DFT results

InAlO3 (R32) was studied in HSEsol, where its computed band-gap energy equals 3.89 eV.
The (110) face of rocksalt PbSe (13.2-Å-thick slab) was studied in r2SCAN+rVV10, where its computed band-gap energy equals 1.16 eV. As measured, bulk PbSe (Fm-3m) has a band gap of 0.27 eV (approximate).
Within GLLB-SC, α-cristobalite SiO2 (P41212) is found to have a computed band-gap energy of 9.76 eV. In the lab, SiO2 (hexagonal, P3121) shows a band gap of 8.9 eV (direct).
Within HSE06@PBE, a slab model of the (001) surface of HfO₂ (approx. thickness 10 Å, S instead of the outermost O) is found to have a computed band-gap energy of 4.02 eV.
Within PW91, ordered Sc₀.₆Al₀.₄N (Immm, #71) is found to have a computed band-gap energy of 0.51 eV.
Within PBE0@PBE, the (10-10) face of wurtzite AlN (P6₃mc, #186) (8.1-Å-thick slab) is found to have a computed band-gap energy of 4.55 eV. Experimentally, bulk AlN (2H, P63mc) has a band gap of 6.2 eV (300 K).
SnPtS₄ (P2/m, #10) was studied in HSE06@PBE, where its computed band-gap energy equals 1.32 eV.
Within HSE06, the (11-20) face of ordered Ga₀.₅Al₁.₅O₃ (R-3, #148) (7.3-Å-thick slab) is found to have a computed band-gap energy of 4.95 eV. As measured, Ga0.5Al1.5O3 (alloy, R-3c) has a band gap of 7.88 eV (film, XPS energy-loss onset).
tetragonal SiS₂ (I-42d, #122) was studied in HSE06@PBE, where its computed band-gap energy equals 4.30 eV.
Within HSE06@PBE, the (010) surface of AlBN2 (Cm) (6.7 Å film) is found to have a computed band-gap energy of 3.32 eV.
ordered In₀.₇₅Ga₀.₂₅Sb (P-43m, #215) was studied in revTPSS, where its computed band-gap energy equals 0.00 eV.
Hf2PtNiGe2 (R3m) was studied in PBE, where its computed band-gap energy equals 0.76 eV.
The (100) surface of ZrO2 (P42/nmc) (5.4 Å film) was studied in PBEsol, where its computed band-gap energy equals 2.59 eV. When bulk ZrO2 (tetragonal, P42/nmc) is measured, the band gap is 5.8 eV.
The (110) surface of Ru2Pt (C2/m) (10.4 Å film) was studied in PBEsol, where its computed band-gap energy equals 0.00 eV.
Within r2SCAN+rVV10, L12 TiNi3 (Pm-3m) is found to have a computed band-gap energy of 0.00 eV.
The (001) face of LuNi₄P₂ (P4₂/mnm, #136) (3.5-Å-thick slab) was studied in r2SCAN, where its computed band-gap energy equals 0.00 eV. When bulk LuNi4P2 (P42/mnm) is measured, the band gap is 0 eV (a metal, no gap).
Within HSE06@PBE, rutile GeO₂ is found to have a computed band-gap energy of 2.93 eV. In experiments on it, the band gap is 4.68 eV (rutile).
The (010) face of Te₂GeO₆ (P2₁/c, #14) (6.9-Å-thick slab) was studied in PBE+D3, where its computed band-gap energy equals 2.70 eV.
TiVSe₂Te₂ (Pm, #6) was studied in PBE+D3(BJ), where its computed band-gap energy equals 0.00 eV.
Within PBE, the (010) surface of Sc2Sb2SeTe5 (Cm) (4.0 Å film) is found to have a computed band-gap energy of 0.95 eV.
The (100) face of AgCuAl₂ (Imm2, #44) (8.7-Å-thick slab) was studied in PBE+D4, where its computed band-gap energy equals 0.00 eV.
Within HSEsol, Mg3P2 (P-3m1) is found to have a computed band-gap energy of 1.78 eV. In the lab, Mg3P2 (Ia-3) shows a band gap of 1.6 eV (approximate value).
InGa2Al3As6 (Cm) was studied in HSE06@PBE, where its computed band-gap energy equals 1.56 eV.
Within rev-vdW-DF2, a sheet of 2H-MoTe2 (P63/mmc) (3 layers) is found to have a computed band-gap energy of 0.80 eV. Experimentally, MoTe2 (P63/mmc) has an optical gap of 1.1 eV (monolayer, direct).
Within HSE06@PBE, InGaSeS (P3m1) is found to have a computed band-gap energy of 1.29 eV.
Within PBE, the (100) surface of Hf4ZnSi (I422) (13.2 Å film) is found to have a computed band-gap energy of 0.00 eV.
The (100) surface of Si3CGe2 (I-4m2) (5.5 Å film, hydrogen-capped) was studied in PBE, where its computed band-gap energy equals 0.61 eV.
The (11-20) face of Ga₂AlP₂As (P3m1, #156) (7.9-Å-thick slab) was studied in HSE06@PBE, where its computed band-gap energy equals 1.92 eV.
Within r2SCAN, the (100) face of C54-TiSi₂ (7.2-Å-thick slab) is found to have a computed band-gap energy of 0.00 eV. In the lab, bulk TiSi2 (Fddd) shows a band gap of 0 eV (a metal, no gap).
The (100) face of Ag₃PS₄ (Pmn2₁, #31) (7.5-Å-thick slab) was studied in PBE0@PBE, where its computed band-gap energy equals 3.91 eV. Experimentally, bulk Ag3PS4 (Pmn21) has a band gap of 2.43 eV (powder, diffuse reflectance).
Within HSE06@PBE, ZnGeN2 (P21/c) is found to have a computed band-gap energy of 3.01 eV. When ZnGeN2 (Pna21) is measured, the band gap is 3.3 eV (approximate value).
Within LDA, Si₃H (P-3m1, #164) is found to have a computed band-gap energy of 0.76 eV.